Calculations on triclinic SrB₂SiS₆ (space group P1, No. 1) with vdW-DF3-opt1 yield a computed bandgap energy of 2.5 eV.
Calculations on tetragonal Zn₄Si (space group I4̄2m, No. 121) (cell parameters taken from Au₄Si) with r²SCAN+D3(BJ) yield a computed bandgap energy of 0.0 eV.
Calculations on γ-indium(II) selenide (strained +3.38% in shear between [11̄00] and [112̄0]) with evGW@r²SCAN yield a computed bandgap energy of 1.5 eV. Experiment gives unstrained InSe (γ, R3m) a band gap of 1.25 eV (single crystal, 298 K, PL peak energy, exfoliated multilayer flake about 20 nm thick, photoluminescence).
Calculations on MgPt2Si (space group I4/mmm) with TPSS yield a computed bandgap energy of 0.0 eV.
With HSE06 hybrid DFT, we obtain for orthorhombic V₃PdAu (space group Fmm2, No. 42) a computed bandgap energy of 0.0 eV.
With r2SCAN meta-GGA, we obtain for 2H-NbSe2 (space group P63/mmc) (+4.5% shear strain between [1-100] and [0001]) a computed bandgap energy of 0.0 eV. Experimentally, unstrained NbSe2 (P63/mmc) has a band gap of 0 eV (a metal, no gap).
With DFT (PBEsol), we obtain for orthorhombic CoNi₄ (space group Immm, No. 71) a computed bandgap energy of 0.0 eV.
With HSE06 hybrid DFT, we obtain for orthorhombic Na₂Pd₃Se₄ (space group Fmmm, No. 69) a computed bandgap energy of 1.0 eV.
Calculations on IrPt2 (space group P-3m1) with WC yield a computed bandgap energy of 0.0 eV.
With HSE06 hybrid DFT, we obtain for hexagonal SrZn₃Ag₂ (space group P6/mmm, No. 191) a computed bandgap energy of 0.0 eV.
With vdW-DF2, we obtain for tetragonal Na₂MgSiTe₄ (space group I4̄2m, No. 121) (cell parameters taken from Na₂MgSiSe₄) a computed bandgap energy of 0.4 eV.
Calculations on tetragonal CaAu₃Si (space group I4mm, No. 107) with HSE06 hybrid DFT (remark: doubtful: it relaxed to a cell whose proportions differ from the given one's by over 8%) yield a computed bandgap energy of 0.0 eV.
With PBEsol+D3(BJ), we obtain for monoclinic K₂Ba₂GaBO₆ (space group Cm, No. 8) a computed bandgap energy of 2.4 eV.
With TM, we obtain for cubic Ru₂AlSi (space group Fm3̄m, No. 225) a computed bandgap energy of 0.0 eV.
Calculations on orthorhombic YAlO₃ (yttrium monoaluminate) (space group Imma, No. 74) (uniaxial [100] strain of -1%) with r2SCAN meta-GGA yield a computed bandgap energy of 5.0 eV.
Calculations on Hf2HgI2Br2 (space group C2/m) (on the lattice of Ti2HgI2Br2) with HISS yield a computed bandgap energy of 1.3 eV.
Calculations on monoclinic Mg₂SnPbS₂Se₂ (space group Cm, No. 8) (uniaxial [001] strain of +2%) with PBE0-1/3 yield a computed bandgap energy of 2.5 eV.
With r2SCAN meta-GGA, we obtain for trigonal CsSrTlI₆ (space group P312, No. 149) (cell parameters taken from CsSrInI₆) a computed bandgap energy of 1.3 eV.
Calculations on rhombohedral YAuO₂ (space group R3̄m, No. 166) with WC yield a computed bandgap energy of 2.6 eV.
With r²SCAN+SOC, we obtain for monoclinic GeSiC (space group Cm, No. 8) a computed bandgap energy of 0.0 eV.
With HSE06 hybrid DFT, we obtain for Ga3Al2P2Sb3 (space group R3m) (+1% biaxial strain in the (0001) plane, other dimensions held) a computed bandgap energy of 0.8 eV.
With HSE06 hybrid DFT, we obtain for tetragonal ordered WGe₀.₅Si₁.₅ (space group P4/nmm, No. 129) a computed bandgap energy of 0.0 eV.
Calculations on LiBaSb (space group P-6m2) (on the lattice of LiBaAs) with HSE06@PBE yield a computed bandgap energy of 1.0 eV.
Calculations on rhombohedral SrCaPBr (space group R3m, No. 160) with DSH yield a computed bandgap energy of 2.8 eV.
Calculations on KNbO3 (space group Amm2) (-1.6% biaxial strain in the (010) plane) with MS-B86bl yield a computed bandgap energy of 2.7 eV.
Calculations on wurtzite ZnTe (space group P63mc) with HSE06 hybrid DFT yield a computed bandgap energy of 2.3 eV. As measured, ZnTe (P63mc) has a band gap of 2.3 eV (nanostructure, micro-photoluminescence of single nanowires at room temperature).
With vdW-DF3-opt2, we obtain for GeSH2 (space group Cm) a computed bandgap energy of 2.2 eV.
Calculations on monoclinic RuAsS (space group P2₁/c, No. 14) (cell parameters taken from RuAsSe) with B1WC yield a computed bandgap energy of 1.7 eV. In experiments on unstrained RuAsS (arsenopyrite type, P21/c), the optical gap is 1.2 eV (298 K, approximate, diffuse reflectance).
With DFT-LDA, we obtain for half-Heusler HfPdSn (-2.4% isotropic strain within the (111) plane) a computed bandgap energy of 0.3 eV.
With HISS, we obtain for tetragonal ScPd₅Si (space group P4/mmm, No. 123) a computed bandgap energy of 0.0 eV.
Calculations on tetragonal ScTa₃Ag₄ (space group I4mm, No. 107) with HSE06 hybrid DFT yield a computed bandgap energy of 0.0 eV.
Calculations on tetragonal LaZr₂Ir₂ (space group I4/mmm, No. 139) with HSE06 hybrid DFT yield a computed bandgap energy of 0.0 eV.